Calculated properties

formula	space group	case	measured	functional	remark	result
Sr₃Ta₆Si₄O₂₆	P6̄2m, #189	-	-	r²SCAN	-	B_0 95 GPa
chalcopyrite copper gallium telluride	-	-	hole mobility 112 cm²/(V s) (1e+18 carriers per cm³, 300 K)	AMSET without the carriers' screening of phonons (r2SCAN's bands fitted to HSE06's, with spin-orbit coupling)	-	hole mobility at 300 K (AMSET) 295 cm2/V·s; peak thermoelectric power factor (PF) for holes calculated with AMSET at 300 K 16.2 μW/(cm K²); AMSET-predicted Seebeck coefficient α at n_h = 10¹⁹ cm⁻³ and T = 300 K 245 uV/K; dimensionless figure of merit at 300 K, optimized over hole concentration, for an assumed phonon thermal conductivity 0.37; second-best-axis μ_p at 300 K computed with AMSET 291 cm2/V·s; polar optical phonon scattering rate of holes in the pure crystal at 300 K 13.9 per ps
TaNiP₂	Pnma, #62	(001) surface, non-spin-polarized	-	r²SCAN	-	E_surf 1.52 J/m^2
CaEuTbNbO6	P-1	-	-	r²SCAN	4f moments left out	net spin moment 0.00 μ_B/atom
Na₂GeSe₃	P2₁/c, #14	(100) surface	-	r²SCAN	-	ionization energy 4.82 eV
Fe₅B₃	I4/mcm, #140	-	-	r2SCAN+DMFT at 600 K with a fixed double counting, paramagnetic, with an assumed rate for phonons	-	electrical resistivity at 600 K from dynamical mean-field theory 86 micro-ohm cm
MgHg2CdTe4	I-42m	-	-	r²SCAN	-	B_0 39 GPa
La₅Bi₄Se	Immm, #71	-	-	Eliashberg theory (on r2SCAN's linear response, with PBEsol's spin-orbit correction)	-	linear specific heat coefficient γ_el (r2SCAN, incl. any SOC correction) 10.31 mJ/(mol K²); T_c (anisotropic Eliashberg, r2SCAN, any SOC correction included) 0.0 K; electron-phonon coupling constant 0.23; superconducting transition temperature from isotropic Eliashberg theory 0.0 K; λ⟨ω²⟩ (r2SCAN, with any SOC correction) 33 meV²; logarithmic average phonon frequency ω_log in r2SCAN, including any spin-orbit correction 11.0 meV
LaCr₂Si₂C	P4/mmm, #123	-	-	r²SCAN	-	average interband ε_2 from 800 to 2500 nm 32.5; ⟨σ_abs⟩/V over the 700–1350 nm band for a small sphere in H₂O 5.3 μm² per μm³; ⟨σ_abs⟩/V over the 400–700 nm band for a small sphere in H₂O 12.9 μm² per μm³
In₂Ga₄O₉	P3̄c1, #165	-	-	r2SCAN+rVV10	-	computed minimum direct band gap 2.80 eV
ordered In₀.₂₅Ga₀.₇₅As	P4̄3m, #215	-	-	r2SCAN+rVV10	-	largest eigenvalue of κ_lat (r2SCAN, phonon BTE, T = 300 K) 24.37 W/m-K; increase in lattice thermal conductivity on isotopic purification at 300 K (dispersion-corrected r2SCAN) 0.88 %
ScAsS	P21/m	-	-	HSE06 with spin-orbit coupling	-	HSE06+SOC band gap 0.00 eV
KInTe2	I4/mcm	-	-	HSE06	-	optical permittivity ε_opt 6.30; wavenumber of the lowest optical phonon at the Γ point 52 1/cm; maximum phonon frequency ω_max at Γ (with NAC) 189 1/cm
KVO₂(TeO₄)·H₂O	P2₁/c, #14	-	-	HSE06	-	net spin moment 0.00 μ_B/atom
Ag₂CdSiTe₄	I4̄2m, #121	-	-	r2SCAN+rVV10, from the elastic constants	-	compressional wave speed in the polycrystal 3.38 km/s; shear-wave speed in the polycrystal 1.55 km/s; elastic Debye temperature 164 K
Bi₁₀Se₃	R3̄m, #166	-	-	r2SCAN+D4	-	density ρ 8.95 g/cm3; E_hull (compound itself excluded from the hull) 8 meV/atom; density of states at the Fermi energy 0.07 per eV per atom
MnZrO₃	R3c, #161	-	-	r2SCAN+U	-	net spin moment 0.00 μ_B/atom
Ca₃Bi₄	Fdd2, #43	(011) surface	-	r²SCAN	-	E_surf 0.46 J/m^2
Rh₄Sn₃As	Pm, #6	-	-	r²SCAN	-	V/N 17.8 Å^3/atom
thorium nitride chloride	P4/nmm, #129	-	band gap 3.79 eV (UV-vis diffuse reflectance)	G0W0 with spin-orbit coupling	-	computed E_g 4.15 eV
Sr₂VCl₆	C2/m, #12	-	-	r2SCAN+U+rVV10	-	V/N 26.6 Å^3/atom
Cd₂ZnO₃	Imm2, #44	-	-	Boltzmann equation in r2SCAN	-	wave-like tunneling fraction of the lattice thermal conductivity at 300 K from the Boltzmann transport equation with r2SCAN 1.53 %; κ_ph anisotropy ratio (max/min, 300 K, r2SCAN-BTE) 1.36; lowest directional κ_L at 300 K (r2SCAN, phonon BTE) 9.03 W/m-K; r2SCAN BTE mode-averaged phonon linewidth normalized by frequency at 300 K 1.26 %; r2SCAN direction-averaged lattice thermal conductivity κ_L at 300 K 10.4 W/m-K
Hf₂Pt₃	I4/mmm, #139	-	-	r²SCAN	-	V/N 17.6 Å^3/atom
TaWMo	Fmm2, #42	-	-	r²SCAN	-	formation enthalpy -0.08 eV/atom
KYTe₂	R3̄m, #166	-	-	HSE06	-	computed minimum direct band gap 3.02 eV
LuMnGe₂	Cmmm, #65	-	-	r²SCAN	-	formation enthalpy -0.55 eV/atom
chalcopyrite zinc silicon arsenide	-	-	-	G0W0@r2SCAN	-	n-type Fermi surface complexity factor N_v*K* from G0W0 2.1; G0W0 electron effective mass along the lightest direction 0.31 m0; m_e* (G0W0, heaviest direction) 0.50 m0; assured Fermi surface complexity factor for electrons from G0W0 1.3; assured conduction-band density of states effective mass in the G0W0 approximation 0.44 m0
Ruddlesden–Popper Ba₃Zr₂O₇	-	-	-	r2SCAN0	-	computed minimum direct band gap 6.03 eV; density ρ 6.17 g/cm3; E_hull (compound itself excluded from the hull) -1 meV/atom
Ag₂MgSiTe₄	I4̄2m, #121	-	-	r²SCAN	-	density ρ 5.16 g/cm3; E_hull (compound itself excluded from the hull) 18 meV/atom; E_coh 2.98 eV/atom
η-Ti₄Zn₂N	-	-	-	r²SCAN	-	V/N 13.8 Å^3/atom
CuTi2O2(PO4)2	P21/c	-	-	r2SCAN+U	-	formation enthalpy -2.63 eV/atom
MgTi₄N₅	Immm, #71	-	-	r²SCAN	-	degree of cancellation of the positive thermal expansivity contribution by negative-γ phonon modes at T = 300 K (r2SCAN meta-GGA) 0.00 %; fully quasi-harmonic mean linear thermal expansivity at T = 300 K computed with r2SCAN 8.2 10⁻⁶/K